DFT results

Cs$_{3}$KMoO$_{8}$W (space group No. 156) by DFT (PBEsol) => mean electronic dielectric constant ε$_{∞}$ 2.842, n$_{avg}$ (long-wavelength limit, mean over directions) 1.686, optical anisotropy Δn (n$_{e}$ − n$_{o}$) 0.034
As$_{2}$CuGa$_{3}$Te$_{2}$ (space group No. 115), +1% biaxial strain parallel to (110), zero out-of-plane strain by r2SCAN meta-GGA => avg. NN distance r$_{NN}$ 2.518 Å, minimum first-shell distance around Cu 2.558 Å, maximum first-shell Cu–neighbour separation r$_{max}$ 2.558 Å
rutile-type O$_{2}$Zr (space group No. 136), under biaxial strain of +2% in the (001) plane by PET-MAD-S 1.6 (machine-learned potential) => orientation-averaged phonon thermal conductivity at 300 K 14.44 W/m·K, lattice thermal conductivity perpendicular to the c axis at 300 K 11.84 W/m·K, c-axis lattice thermal conductivity at 300 K 19.63 W/m·K, average lattice thermal conductivity of the isotopically pure crystal at 300 K 14.63 W/m·K; vs measured: unstrained O2Zr (phase not stated): thermal conductivity 2 W/(m K) (typical value), thermal conductivity 2.09 W/(m K) (ceramic, 293 K, 3-10% porosity), thermal conductivity 1.97 W/(m K)
Sn3Si2Ge (space group Imm2) by HSE06 hybrid DFT => computed min. direct gap 0.901 eV
Bi$_{2}$NaO$_{6}$Ta (space group No. 146), +3% biaxial strain parallel to (10-10), zero out-of-plane strain by HSEsol => computed min. direct gap 4.319 eV
AgTa$_{2}$W$_{2}$ (space group No. 139), constrained to the Ta$_{2}$W$_{2}$Ru lattice by r2SCAN meta-GGA => frequency of the lowest Γ-point optical mode (negative values denote imaginary frequencies) 107.5 cm⁻¹
AlBN$_{2}$ (space group No. 26), under biaxial strain of -2.4% in the (100) plane by r2SCAN meta-GGA => a 2.862 Å, b lattice parameter 4.883 Å, unit-cell parameter c 4.445 Å, ρ 3.518 g/cm^3, avg. NN distance r$_{NN}$ 1.639 Å, minimum first-shell distance around B 1.529 Å
HgMgTe$_{4}$Zn$_{2}$ (space group No. 115) by GLLB-SC => computed min. direct gap 1.408 eV
MgO$_{3}$Ti (space group No. 36) by DFT (PBEsol) => mean electronic dielectric constant ε$_{∞}$ 5.353, n$_{avg}$ (long-wavelength limit, mean over directions) 2.314; vs measured: MgO3Ti (geikielite (hexagonal), R-3): refractive index 2.19 (mean index)
Ru$_{2}$Ti (space group No. 63) by OFR2 => density of states N(E) averaged over approximately E$_{F}$ ± 0.2 eV 1.115 states/eV per atom
Al$_{2}$P (space group No. 12) by DFT-LDA => density of states N(E) averaged over approximately E$_{F}$ ± 0.4 eV 0.396 states/eV per atom
3C-CSi (space group No. 216), under biaxial strain of +1.5% in the (110) plane by GFN1-xTB (tight binding) => volume per atom 11.5 A^3/atom; vs measured: unstrained CSi (F-43m): volume 10.35 Å³/atom (diffraction)